DFT results

| Crystal | Symmetry | Method | Result | experiment |
|---|---|---|---|---|
| C₉H₁₀BrNO₄S | P-1, triclinic | r2SCAN+rVV10 | bulk modulus 12 GPa | - |
| LaPdCuSn2 | P4/nmm | r²SCAN | nearest neighbours (Cu–Sn) 2.62 Å; nearest neighbours (Pd–Sn) 2.64 Å; nearest neighbours (La–Cu) 3.42 Å | - |
| MnNi₂Pt₆ | C2/m, monoclinic | r²SCAN | mean Bader charge (Mn) 1.06 e; mean Bader charge (Ni) 0.45 e; mean Bader charge (Pt) -0.33 e | - |
| Cu₂CoGeSe₄ | Pmn2₁, orthorhombic | r²SCAN | mean Bader basin volume (Cu) 15.0 Å³; mean Bader basin volume (Co) 14.4 Å³; mean Bader basin volume (Ge) 16.4 Å³; mean Bader basin volume (Se) 27.5 Å³ | - |
| Tl₅Hg₂I₄Br₅ | I4/mcm, tetragonal | r2SCAN+rVV10 | mean Bader charge (Tl) 0.67 e; mean Bader charge (Hg) 0.54 e; mean Bader charge (I) -0.37 e; mean Bader charge (Br) -0.59 e | - |
| KDP-type ammonium dihydrogen arsenate | - | r²SCAN | volume 9.3 Å³ per atom | volume = 9.53 Å³/atom (diffraction) |
| Ba3TeO6 | R-3 | r²SCAN | electrons per atom (filled shells, Ba 5p) 5.9; band centre from the valence band top (filled shells, Ba 5p) -10.70 eV; electrons per atom (filled shells, Te 5s) 0.7; band centre from the valence band top (filled shells, Te 5s) -8.54 eV; electrons per atom (filled shells, Te 5p) 1.3; band centre from the valence band top (filled shells, Te 5p) -4.46 eV | - |
| CuAuSn₃ | P-1, triclinic | r²SCAN | reflectance (450 nm) 76 %; reflectance (550 nm) 77 %; reflectance (633 nm) 81 %; reflectance (650 nm) 81 % | - |